[r²SCAN] Rb2SCl6 (Fm-3m): density = 2.802 g/cm³, mean distance to the nearest neighbour = 2.598 Å, lattice constant a = 9.952 Å, mean distance from the S site to its 6 nearest neighbours = 2.334 Å
[OFR2] Si5C3Sn2 (Imm2, No. 44): energy of formation = 0.2 eV per atom
[OFR2] Hf3CN (R3m, No. 160): volume = 14 Å³ per atom
[SevenNet-l3i5 (machine-learned potential)] VTiCN (R3m), at 7.5 GPa: volume = 9 Å³ per atom
[r2SCAN+rVV10] GeSi3 (P2/m), -1.5% biaxial strain in the (010) plane: energy relative to the unstrained cell = 6.371 meV/atom, mean in-plane stress, positive in tension = -3.336 GPa
[PBEsol] GeHfO4 (Cmmm, No. 65): transverse speed of sound in a polycrystal = 3.794 km/s, elastic Debye temperature = 566.3 K
[WC] ordered PbTi0.5Zr0.5O3 (P4mm, No. 99) (remark: doubtful: it includes the strain energy of another functional's geometry): energy of formation = -2.5 eV per atom
[PBEsol] ZrPdAuZn (F-43m, No. 216) (remark: without LO-TO splitting): top optical phonon = 178 cm⁻¹
[HSE06+D3] BiSCl (P21/m, No. 11): calculated smallest direct gap = 2.691 eV [expt.: BiSCl (SbSI type, Pnma): band gap 1.89 eV]
[LDA+SOC] PrRhSi (P4/nmm, No. 129) (remark: 4f moments left out): net moment = 0.0 μB per atom
[r²SCAN] BaSrCa2Zn (P4/mmm, No. 123): density of states within about 0.2 eV of the Fermi level = 1.232 states/eV per atom, Drude plasma energy (mean over directions) = 2.560 eV, Drude plasma energy (in the basal plane) = 2.566 eV, Drude plasma energy (along c) = 2.546 eV, resistivity times mean free path, ρλ (mean over directions) = 23.32 10⁻¹⁶ Ω m², resistivity times mean free path, ρλ (in the basal plane) = 24.56 10⁻¹⁶ Ω m²
[PBEsol] SrHOI (P63mc, No. 186): energy of formation = -2.0 eV per atom
[PBEsol] ScInAl2N4 (P2/m), at 6 GPa: volume = 10 Å³ per atom
[PET-OMAD-S (machine-learned potential)] YNiSiN (P4/nmm, No. 129): elastic constant C44 = 89.89 GPa, Poisson's ratio (Hill average) = 0.298, longitudinal speed of sound in a polycrystal = 6.542 km/s, transverse speed of sound in a polycrystal = 3.511 km/s, elastic Debye temperature = 492.6 K
[HSE12] ordered In0.6Al0.4As0.2Sb0.8 (R3m, No. 160), P = 0.5 GPa: calculated band gap = 0.6 eV
[PBEsol] TiZnBi (I4/mmm): elastic constant C33 = 130.3 GPa, elastic constant C44 = 43.26 GPa, Poisson's ratio (Hill average) = 0.258, longitudinal speed of sound in a polycrystal = 3.843 km/s, transverse speed of sound in a polycrystal = 2.193 km/s, elastic Debye temperature = 268.2 K
[HSE06] ordered CdSiP1.5As0.5 (C2, No. 5): calculated smallest direct gap = 1.933 eV
[BEEF-vdW] Cu3Al5 (P-6m2, No. 187), lattice fixed to that of Ag3Al5: calculated band gap = 0.0 eV
[r²SCAN] CaAu2Ge2 (I4/mmm, No. 139), lattice fixed to that of CaPd2Ge2: resistivity from phonons at 300 K (in the basal plane) = 19.54 μΩ cm, resistivity from phonons at 300 K (along c) = 11.05 μΩ cm, electron-phonon coupling constant λ = 0.463, electrons' mean free path at 300 K = 9.594 nm
[r²SCAN] Cs4Pt2S2TeSe (Cm), at 8 GPa: longest distance from Se to its first shell of neighbours = 2.462 Å, change in volume = -16.71 %
[r²SCAN] cubic CdS (F-43m, No. 216), under uniaxial strain of -1% in the [110] direction: volume = 25 Å³ per atom [expt.: unstrained CdS (F-43m): volume 24.81 Å³/atom (diffraction)]
[PBEsol] Mn3Co4Ge2 (P-3m1, No. 164): energy of formation = -0.2 eV per atom
[r2SCAN-L] ordered In0.5Ga0.5As0.5P0.5 (P-4m2, No. 115), under uniaxial strain of +0.75% in the [001] direction: volume = 24 Å³ per atom
[rVV10] HfZr2Se3Te3 (P3m1, No. 156): energy of formation = -1.1 eV per atom
[HSE06] MgAuGaSe3 (Cm, No. 8): mean distance from the Au site to its 4 nearest neighbours = 2.631 Å
[HSE06] L12-ordered NiPt3: density of states within about 0.2 eV of the Fermi level = 0.672 states/eV per atom, spin polarisation near the Fermi level = -32.94 %, largest spin moment on one atom = 1.310 μB
[r²SCAN] ordered InP0.375As0.5Sb0.125 (Pm, No. 6) (remark: doubtful: the gap is so narrow that the bands may be crossed or inverted): calculated smallest direct gap = 0.024 eV
[HSE06] TiNi2 (Fd-3m, No. 227), uniaxially strained by +1.6% along [001], zero transverse strain: density of states within about 0.2 eV of the Fermi level = 0.551 states/eV per atom, energy relative to the unstrained cell = 3.005 meV/atom, uniaxial stress, positive in tension = 4.814 GPa
[BLYP] PbSnO3 (C2/m): volume = 17 Å³ per atom [expt.: PbSnO3 (Fd-3m): volume 15.39 Å³/atom (diffraction)]
[HSE06] BeZn4SSe4 (R3m, No. 160): volume = 21 Å³ per atom
[PET-OMAD-S+D3(BJ) (machine-learned potential)] Ag3VTe4 (P-43m, No. 215): shear modulus (Hill average) = 10.29 GPa, Young's modulus (Hill average) = 27.05 GPa, elastic constant C11 = 41.53 GPa, elastic constant C12 = 15.77 GPa, elastic constant C44 = 8.84 GPa, Poisson's ratio (Hill average) = 0.315
[r²SCAN] Hf2CuAl (Pmmm): density of states within about 0.2 eV of the Fermi level = 0.668 states/eV per atom, mean Fermi velocity = 4.245 10⁵ m/s, Drude plasma energy (mean over directions) = 4.772 eV, resistivity times mean free path, ρλ (mean over directions) = 11.26 10⁻¹⁶ Ω m²